We ran HSE12s+SOC on La2Al4Sn3Si (lanthanum aluminum tin silicide) (Amm2) and found that its volume is 23.6 Å³ per atom.
When Li2Mn2TiSe6 (lithium manganese titanium selenide) (P-31m) is calculated with PBEsol, the volume is 18.5 Å³ per atom.
Measurements on SmScO3 (Pnma) find a volume of 12.70 Å³/atom (diffraction). When perovskite SmScO3 is calculated with PBEsol, the volume is 12.4 Å³ per atom.
We ran PET-OMAD-S (machine-learned potential) on MgZn2-type ScTc2 and found that its volume is 16.4 Å³ per atom.